DFT results

(11$\bar{2}$0) KGeVCl$_6$ surface in P312, 6.5 Å slab | TASK | magnetic moment per atom: 0.2 Bohr magnetons per atom
Mn$_2$Co$_3$CuNi$_2$ in Fmmm | GGA-PBEsol | magnetic moment per atom: 1.0 Bohr magnetons per atom
(111) Pu$_3$Ga surface in Pm$\bar{3}$m, 10.3 Å slab | r²SCAN (remark: not the ground state) | magnetic moment per atom: 4.4 Bohr magnetons per atom
BaSr2CrF8 in P-1, (110) surface, 7.1 Å film | r²SCAN+rVV10 | magnetic moment per atom: 0.3 Bohr magnetons per atom
Cr$_2$Rh$_3$Zn in P4/mmm | HSE12s | magnetic moment per atom: 1.1 Bohr magnetons per atom
rock-salt CrN in Fm-3m | r²SCAN (remark: not the ground state) | magnetic moment per atom: 1.5 Bohr magnetons per atom
PrMn2Ge2 in I4/mmm, (100) surface, 3.9 Å film | r²SCAN | magnetic moment per atom: 2.2 Bohr magnetons per atom
MnCo$_3$Ga$_4$ in P4/mmm | HSE | magnetic moment per atom: 0.7 Bohr magnetons per atom
UCoGe in Pnma | r²SCAN (remark: doubtful) | magnetic moment per atom: 0.5 Bohr magnetons per atom; vs measured: net moment 0.02 μB/atom (extrapolated to 0 K, at 2 K and above, by SQUID magnetometry, on an annealed single crystal)
Zr2VSe6 in R-3 | rVV10 | magnetic moment per atom: 0.1 Bohr magnetons per atom
Co3NiSiGe in Pmn21, (100) surface, 3.7 Å film | SOGGA | magnetic moment per atom: 0.7 Bohr magnetons per atom
(001) CaMn$_4$Ge$_6$ surface in I$\bar{4}$2m, 8.7 Å slab | HSEsol | magnetic moment per atom: 1.1 Bohr magnetons per atom